crystal, symmetry, measured, functional, result
Cs₂SnS₁₄ (cesium tin sulfide), No. 14, -, r2SCAN+rVV10, energy spacing of the two uppermost valence bands 0.00 eV
CaGaGe (calcium gallium germanide), No. 44, CaGaGe (P63/mmc): volume 22.31 Å³/atom (diffraction), r²SCAN, atomic volume 22.2 A^3/atom
intermetallic TiCo₂Ni₆, No. 12, -, r²SCAN, electronic density of states at the Fermi level N(E_F) 0.99 per eV per atom
C₂H₈Cl₂CoN₄S₂, No. 9, -, r2SCAN+rVV10, m_e* (2° from [100]) 8.1 mₑ; electron effective mass along b 9.1 mₑ